Simulation summary

hybrid DFT (HSE06) gives monoclinic BaNa2GeSSe3 (Cm, monoclinic) a lattice parameter a of 8.064 Å, a b of 10.80 Å, a unit-cell parameter c of 6.428 Å, a density ρ of 3.966 g/cc, a ⟨dNN⟩ of 2.528 Å and an angle β between the conventional lattice vectors a and c of 128.3 °.

DFT (r2SCAN) gives monoclinic AsNO (Cc, monoclinic) a compression modulus of 45 GPa.

HSE06+D3 gives Kr (Fm-3m) (at 4 GPa) an atomic volume of 33 Å³/atom.

LAK predicts that tetragonal SrCu (I4/mmm, tetragonal) (remark: doubtful: it includes the strain energy of another functional's geometry) has an E_form of 0.0 eV per atom.

PET-OMat-S (machine-learned potential) gives cubic ReNiSn (F-43m, cubic) a GH of 41.73 GPa, an isotropic Young's modulus in the Voigt–Reuss–Hill (VRH) scheme of 114.5 GPa, a C11 of 207.3 GPa, a C12 of 119.5 GPa, a C44 of 40.35 GPa and a VRH Poisson's ratio of 0.372.

PET-OMat-S (machine-learned potential) gives rhombohedral Pt3Pd4 (R3, rhombohedral) a C44 of 37.41 GPa, a VRH Poisson's ratio of 0.402, a longitudinal sound velocity vl (polycrystalline) of 4.040 km/s, an isotropic aggregate VS of 1.636 km/s and a Debye temperature (elastic) of 221.9 K.

HSE06+D3 predicts that CO2-III (pressure: 6 GPa) has an atomic volume of 11 Å³/atom. When CO2 (Pa-3) at ambient pressure is measured, the volume is 14.82 Å³/atom (150 K, diffraction).

DFT-PBEsol gives hexagonal Ba2PbBr3I3 (P-6, hexagonal) an energy relative to the P-62m ordering of -1.686 meV/atom.

DFT (r2SCAN) predicts that InGa3As2Bi2 (Pmm2) (on the lattice of InGa3As2Sb2) has a calculated Eg of 0.0 eV.

DFT (r2SCAN) predicts that Ta5C4N (R-3m) has a compression modulus of 334 GPa.

hybrid DFT (HSE06) gives Pb2CdS2Se (Imm2) a lattice parameter a of 4.095 Å, a b of 6.003 Å, a unit-cell parameter c of 12.44 Å, a density ρ of 7.275 g/cc and a ⟨dNN⟩ of 2.810 Å.

mBEEF gives monoclinic Cu4In2SnSb (Pm, monoclinic) a calculated Eg of 0.0 eV.